When S substituting for Se ($\mathrm{S_{Se}}$) in rock-salt yttrium monoselenide (Fm$\bar{3}$m, cubic) (1 out of 27) is calculated with LDA, the average DOS within approximately ±0.4 eV of the Fermi level is 0.461 states/eV per atom.

We ran r²SCAN on trigonal Hf$_4$ZrS$_8$Te$_2$ (P3m1, trigonal) and found that its average DOS within approximately ±0.4 eV of the Fermi level is 0.207 states/eV per atom.

We ran PBEsol on a neutral Ti vacancy ($\mathrm{V_{Ti}}$) (site 1 of 2) in tetragonal Ti$_3$Ta$_2$NbRu$_6$ (I4/mmm, tetragonal) (24 atoms per supercell) and found that its average DOS within approximately ±0.4 eV of the Fermi level is 0.583 states/eV per atom.

When orthorhombic Ti$_3$Pd$_2$PtGe$_2$Si (Amm2, orthorhombic) is calculated with MS2 (remark: doubtful: the average over energy may be far from the value at the Fermi level itself, and can even change the other way), the average DOS within approximately ±0.4 eV of the Fermi level is 0.603 states/eV per atom.

We ran r²SCAN on Cu substituting for Ag ($\mathrm{Cu_{Ag}}$) in orthorhombic Au$_3$Ag (Cmmm, orthorhombic) (1 out of 8) and found that its average DOS within approximately ±0.4 eV of the Fermi level is 0.255 states/eV per atom.

When W substituting for Pd in MoSi2-type Ti2Pd (I4/mmm) (20% W) is calculated with r²SCAN+SOC, the average DOS within approximately ±0.4 eV of the Fermi level is 0.876 states/eV per atom.

When NiAs-type ScTe (P63/mmc) is calculated with vdW-DF-cx, the average DOS within approximately ±0.4 eV of the Fermi level is 0.820 states/eV per atom.

When As substituting for P in TaRhP (Pnma) (1 in 8) is calculated with r²SCAN+SOC, the average DOS within approximately ±0.4 eV of the Fermi level is 0.510 states/eV per atom.

We ran PBEsol on Fe3Ge (Fm-3m) and found that its average DOS within approximately ±0.4 eV of the Fermi level is 0.882 states/eV per atom, its spin polarisation near the Fermi level is 1.11 % and its largest atomic spin magnetic moment is 2.567 Bohr magnetons. Experiment gives Fe3Ge (Pm-3m) an ordered moment of 2.2 μB (for Fe, by magnetisation measurements).

When a neutral Rb vacancy ($\mathrm{V_{Rb}}$) (6-fold site) in monoclinic Rb$_4$NiO$_4$ (C2/m, monoclinic) (36 atoms per supercell) is calculated with HSE06, the average DOS within approximately ±0.4 eV of the Fermi level is 0.191 states/eV per atom, the spin polarisation near the Fermi level is -77.70 %, the total spin moment per cell is 9 Bohr magnetons and the largest atomic spin magnetic moment is 1.168 Bohr magnetons.

When a neutral C vacancy (next to 1 Nb, 4 Ta and 1 Ti) in TiTa2NbC4 (P4/mmm) (32-atom cell) is calculated with r²SCAN, the average DOS within approximately ±0.4 eV of the Fermi level is 0.321 states/eV per atom.

When NbMo7 (R-3m) is calculated with r²SCAN, the average DOS within approximately ±0.4 eV of the Fermi level is 0.511 states/eV per atom.